{"compound": "pseudobrookite-type CoTi2O5", "method": "HSE06", "theoretical minimum direct band gap [eV]": 3.27, "D_calc [g/cm3]": 4.29, "energy relative to competing phases [meV per atom]": -12}
{"compound": "chalcopyrite CuAlTe2", "expt.": "band gap 2.06 eV (chalcopyrite, 300 K), band gap 2.06 eV (approximate)", "method": "HSE06", "theoretical minimum direct band gap [eV]": 2.20, "theoretical electronic band gap E_g with SOC included [eV]": 1.99}
{"compound": "tetragonal Zn2GeS4", "space_group": "I-42m, No. 121", "method": "HSE06", "theoretical minimum direct band gap [eV]": 3.60, "D_calc [g/cm3]": 3.63, "energy relative to competing phases [meV per atom]": 17}
{"compound": "monoclinic K2ZnSiTe4", "space_group": "C2/c, No. 15", "method": "HSE06", "theoretical minimum direct band gap [eV]": 1.77}
{"compound": "Li2BeSiO4", "space_group": "Pc", "method": "HSE06", "theoretical minimum direct band gap [eV]": 8.32}
{"compound": "tetragonal CuGaSnSe4", "space_group": "I-4, No. 82", "method": "HSE06", "theoretical minimum direct band gap [eV]": 1.41}
{"compound": "rhombohedral Sr2RhNbO6", "space_group": "R-3, No. 148", "method": "HSE06", "theoretical minimum direct band gap [eV]": 2.92}
{"compound": "Y2Si3O3N4", "space_group": "P-421m", "method": "HSE06", "theoretical minimum direct band gap [eV]": 4.80}
{"compound": "tetragonal CaYAlO4", "space_group": "I4mm, No. 107", "method": "HSE06", "theoretical minimum direct band gap [eV]": 5.75}
{"compound": "monoclinic Sr3Ir2O7", "space_group": "P2/c, No. 13", "expt.": "Sr3Ir2O7 (I4/mmm): smallest direct gap 0.3 eV (single crystal, 10 K, optical conductivity from ab-plane reflectivity)", "method": "HSE06", "theoretical minimum direct band gap [eV]": 1.34}
{"compound": "trigonal SrMg2N2", "space_group": "P-3m1, No. 164", "method": "HSE06", "theoretical minimum direct band gap [eV]": 2.91}
{"compound": "YPS4", "space_group": "I41/acd", "method": "HSE06", "theoretical minimum direct band gap [eV]": 3.21, "D_calc [g/cm3]": 2.99, "energy relative to competing phases [meV per atom]": 10}
{"compound": "rhombohedral Mg2P2Se6", "space_group": "R-3, No. 148", "method": "HSE06", "theoretical minimum direct band gap [eV]": 3.01}
{"compound": "cubic Li3Bi", "expt.": "band gap 0.7 eV (thermal gap), density 4.98 g/cm³ (cubic)", "method": "HSEsol", "theoretical minimum direct band gap [eV]": 1.74, "theoretical electronic band gap E_g with SOC included [eV]": 0.22, "D_calc [g/cm3]": 5.24, "energy relative to competing phases [meV per atom]": -78}
{"compound": "tetragonal AlCrSbO6", "space_group": "P-421m, No. 113", "method": "HSE06", "theoretical minimum direct band gap [eV]": 0.80}
{"compound": "orthorhombic Hf2TiO6", "space_group": "Pbcn, No. 60", "method": "HSE06", "theoretical minimum direct band gap [eV]": 5.15}
{"compound": "half-Heusler ScNiBi", "method": "r2SCAN+rVV10", "theoretical minimum direct band gap [eV]": 1.16}
{"compound": "Sr10O(PO4)6", "space_group": "P3", "method": "HSE06", "theoretical minimum direct band gap [eV]": 4.26}
{"compound": "tetragonal ordered Mg0.5Hg0.5Te", "space_group": "I-42d, No. 122", "method": "HSE06", "theoretical minimum direct band gap [eV]": 1.57}
{"compound": "tetragonal MgAs2", "space_group": "I4122, No. 98", "method": "HSE06", "theoretical minimum direct band gap [eV]": 1.49, "theoretical electronic band gap E_g with SOC included [eV]": 1.47}
{"compound": "CuGaSiSe4", "space_group": "I-4", "method": "HSE06", "theoretical minimum direct band gap [eV]": 2.69}
{"compound": "hexagonal KNbS2", "space_group": "P63/mmc, No. 194", "method": "HSE06", "theoretical minimum direct band gap [eV]": 1.60, "theoretical electronic band gap E_g with SOC included [eV]": 1.28}
{"compound": "A-type Y2O3", "expt.": "Y2O3 (Ia-3): band gap 5.6 eV (approximate)", "method": "HSE06", "theoretical minimum direct band gap [eV]": 6.03}
{"compound": "trigonal Mg2ZnP2", "space_group": "P3m1, No. 156", "method": "HSE06", "theoretical minimum direct band gap [eV]": 2.21}